{"formula": "L21 Co₂MnSi", "case": "-2.4% biaxial strain in the (001) plane", "experimental value": "unstrained Co2MnSi (Fm-3m): volume = 11.09 Å³/atom (diffraction)", "xc": "PET-OMat-S (machine-learned potential)", "volume per atom [Å3/atom]": 11.0}
{"formula": "Ta3NbO10", "sg": "Cm", "case": "-0.8% biaxial strain in the (001) plane", "xc": "DFT-r2SCAN", "total energy per atom referenced to zero strain [meV atom⁻¹]": 3.060, "mean in-plane stress (negative in compression) [GPa]": -4.055}
{"formula": "calcium cadmium zinc selenide (Ca₂CdZnSe₄)", "sg": "I4̄2m, tetragonal", "xc": "PET-OMat-S (machine-learned potential)", "frequency of the lowest Γ-point optical mode (negative values denote imaginary frequencies) [1/cm]": 52.78}
{"formula": "V-Ru compound V₇Ru", "sg": "Im3̄m, cubic", "xc": "DFT-PBEsol", "frequency of the lowest Γ-point optical mode (negative values denote imaginary frequencies) [1/cm]": 199.5}